Task: estimate the optB88-vdW result for SnPb2SSe2 in P-3m1.
Answer: volume 28.9 Å³ per atom

Q: What does PBEsol give for Ba2Sc2Si2O in I4/mmm?
A: The volume is 23.6 Å³ per atom.

Q: What does HSE06 give for MoPd3 in R-3m, No. 166?
A: The volume is 14.9 Å³ per atom.

Task: estimate the TM result for L21 LuCu2In.
Answer: volume 16.7 Å³ per atom
In the lab, LuCu2In (Fm-3m) shows a volume of 17.24 Å³/atom (diffraction).

Task: estimate the vdW-DF2 result for MgCdZn2Se2S2 in C2, No. 5.
Answer: volume 25.6 Å³ per atom

Q: What does SevenNet-l3i5 (machine-learned potential) give for Sr2NiCuSb2 in P-6m2?
A: The volume is 25.8 Å³ per atom.

Q: What does PBEsol give for LaYSiSe in R3m, No. 160?
A: The volume is 26.0 Å³ per atom.

Q: What does PET-OMAD-S (machine-learned potential) give for In2Ga2PAs3 in Pmm2, No. 25?
A: The volume is 24.7 Å³ per atom.

Q: What does r2SCAN give for CdSnGeZnO4 in Pm, No. 6?
A: The volume is 14.5 Å³ per atom.

Q: What does LDA give for TiNb3CN3 in Pm-3m, No. 221 (remark: doubtful: the pseudopotential, basis or grid may have caused an error)?
A: The volume is 10.4 Å³ per atom.

Q: What does PBEsol give for InGaAl2N4 in P-42m, No. 111 (+0.8% biaxial strain in the (110) plane)?
A: The volume is 12.0 Å³ per atom.

Q: What does LDA give for Co2AlSi in Fm-3m (-0.8% biaxial strain in the (110) plane)?
A: The volume is 10.4 Å³ per atom.

Q: What does OFR2 give for YAgCuIn in F-43m?
A: The volume is 19.1 Å³ per atom.

Task: estimate the optB86b-vdW result for MgIr2 in Fd-3m, No. 227.
Answer: volume 16.5 Å³ per atom
Measurements on MgIr2 (P63/mmc) find a volume of 16.17 Å³/atom (diffraction).

Q: What does r2SCAN give for SrHfCu4Al2 in P-6m2, No. 187?
A: The volume is 17.7 Å³ per atom.

Q: What does HSE06 give for CuInSnSe4 in I-4, No. 82?
A: The volume is 27.4 Å³ per atom.

Q: What does PBEsol give for CdSc2O4 in Fd-3m, No. 227?
A: The volume is 12.8 Å³ per atom.

Q: What does r2SCAN+D4 give for ordered InP0.4Sb0.6 in Imm2, No. 44?
A: The volume is 30.8 Å³ per atom.

Q: What does LDA give for ScI3 in R-3, No. 148 (-1.5% biaxial strain in the (0001) plane)?
A: The volume is 34.0 Å³ per atom.

Task: estimate the HISS result for Ag2CdSiS4 in I-42m, No. 121.
Answer: volume 22.3 Å³ per atom

Q: What does MACE-MPA-0 (machine-learned potential) give for RbMgCuSe2 in Cmme, No. 67?
A: The volume is 28.6 Å³ per atom.

Task: estimate the PET-MAD-S 1.6 (machine-learned potential) result for CsF3 in R-3m, No. 166.
Answer: volume 19.2 Å³ per atom

Q: What does PBEsol give for B5Bi2As2Sb in R3m (-1% biaxial strain in the (0001) plane)?
A: The volume is 16.7 Å³ per atom.

Task: estimate the LDA result for gamma TiAl.
Answer: volume 15.3 Å³ per atom